Simulation summary

compound	space group	system	observed	theory	calculated energy gap [eV]
Fr2CdH4	I4/mmm	on the lattice of Fr2MgH4	-	r²SCAN	2.01
Ag2LiAsTe2Se2	C2	-	-	HSE06	0.90
monoclinic Ba2Er2O5	C2/m, No. 12	+1.5% (010) biaxial strain	-	HSE06	4.64
orthorhombic ordered CaHf1.5Zr0.5Ir2	C222, No. 21	-	-	LDA	0.00
tetragonal LaPO4	I41/a, No. 88	same cell size and shape as LaAsO4	unstrained LaPO4 (P21/c): band gap = 8.7 eV	HSE06	6.38
Hf3NbPd2	P4mm	-	-	HSE06	0.00
rock-salt ZrN	Fm-3m, No. 225	-1.6% (110) biaxial strain	unstrained ZrN (Fm-3m): band gap = 0 eV (a metal, no gap)	r²SCAN+SOC	0.00
trigonal K3ClBr2	P-3m1, No. 164	-	-	PBEsol	4.44
Sr2ScAuO6	Fm-3m	-	-	r²SCAN	1.99
tetragonal ordered Mg0.5Cd0.25Zn0.25Te	P-4m2, No. 115	P = 3 GPa	-	PBE0	3.31
orthorhombic BaSi2	Pnma	-1.6% biaxial strain in the (010) plane	unstrained BaSi2 (Pnma): band gap = 1.3 eV	GLLB-SC	1.57
monoclinic ordered Cd0.5Hg0.5Se	Cm, No. 8	-1.5% (001) biaxial strain	-	HSE06	0.67
orthorhombic Zn3STe2	Cmc21, No. 36	-	-	SG4	1.56
zinc-blende BeS	F-43m, No. 216	-	band gap = 5.5 eV	CAM-B3LYP	7.12
tetragonal InAlAsBi	P-4m2, No. 115	-	-	M08-HX	1.99
trigonal CaMg2Sb2	P-3m1, No. 164	-	-	HSE06	1.35
tetragonal LaSnP2	P4/mmm, No. 123	-	-	HSE06	0.00
monoclinic KLiCdS2	P2/c, No. 13	-	-	DSH+SOC	3.99
hexagonal YZrB4	P6/mmm, No. 191	1/1 SL	-	HSE12s	0.00
tetragonal Mg4TaO5	I4/m, No. 87	-	-	rSCAN	0.00
ZnTlAlSe3Te	P1	-1.5% biaxial strain in the (001) plane	-	GW (G0W0 from r²SCAN)	1.44
orthorhombic CsCuSe	Cmcm, No. 63	+2.4% strain along [100], no Poisson relaxation	-	PBE0+SOC	3.37
cubic YScF6	Fm-3m, No. 225	same cell size and shape as YGaF6	-	HSE06	9.80
Sr2Au	Pnnm	+2.4% biaxial strain in the (010) plane, other dimensions held	-	r²SCAN+SOC	0.00